Simulation summary

We ran r²SCANh on Cd2ZnSe3 (P3m1) and found that its computed minimum vertical band gap is 1.733 eV. Experiment gives Cd2ZnSe3 (alloy, P63mc) a band gap of 1.99 eV (295 K, photoluminescence).
We ran r²SCAN on L10 NiPt (P4/mmm) and found that its density of electronic states g(E) within roughly 0.2 eV on either side of the Fermi level is 1.003 states/eV per atom, its mean magnitude of the group velocity on the Fermi surface is 4.056 10⁵ m/s, its spin polarisation near the Fermi level is -63.11 % and its maximum site-projected spin moment is 0.961 μ_B. As measured, Ni0.5Pt0.5 (alloy, Fm-3m) has an ordered moment of 0.28 μB (for Ni, magnetic diffuse neutron scattering).
We ran Stillinger-Weber (force field) on ordered HgS0.25Se0.25Te0.5 (P-42m) and found that its lowest zone-center optical phonon frequency (negative if imaginary) is 53.60 cm-1.
We ran PET-OMAD-S (machine-learned potential) on ordered Zr2In0.5Al0.5N (P-6m2) and found that its Hill shear modulus is 80.35 GPa, its Young's modulus (Voigt–Reuss–Hill average) is 200.1 GPa, its elastic modulus C11 is 233.6 GPa, its elastic modulus C12 is 78.00 GPa, its elastic modulus C13 is 81.23 GPa and its elastic modulus C33 is 230.6 GPa.
We ran GGA-PBEsol on hexagonal sodium antimonide (P63/mmc) ((0001) plane strained biaxially by +0.75%) and found that its electron effective mass m* is 0.06 m₀.
We ran r²SCAN on SmPd2Ga2 (I4/mmm) (uniaxially strained by -1.6% along [100]) and found that its net magnetic moment μ is 1.2 μB per atom.
When CrZn3As2Cl2 (Cmm2) (+6.75% shear strain between [010] and [001]) is calculated with HSEsol, the net magnetic moment μ is 0.5 μB per atom.
When ordered Sn0.5Ge0.5O2 (Cmmm) (under +2.25% shear between [100] and [001]) is calculated with RPBE, the strain energy is 2.339 meV/atom and the shearing stress (τ) is 2.916 GPa.
We ran GGA-PBE on L12 scandium trialuminide (Pm-3m) and found that its density of electronic states g(E) within roughly 0.2 eV on either side of the Fermi level is 0.327 states/eV per atom, its mean magnitude of the group velocity on the Fermi surface is 7.185 10⁵ m/s, its Drude plasma energy ħω_p averaged over directions is 5.695 eV and its orientationally averaged ρλ figure of merit is 13.32 10⁻¹⁶ Ω m².
When D023 titanium trialuminide is calculated with GGA-PBEsol, the density of electronic states g(E) within roughly 0.2 eV on either side of the Fermi level is 0.346 states/eV per atom.
We ran GGA-PBEsol on WRe7 (Pmmm) and found that its maximum distance from W to its first-shell neighbors is 2.789 Å.
When alpha-germanium telluride (R3m) is calculated with PBE0, the computed band gap E_g is 1.4 eV. In the lab, it shows a band gap of 0.6 eV (distorted rock salt).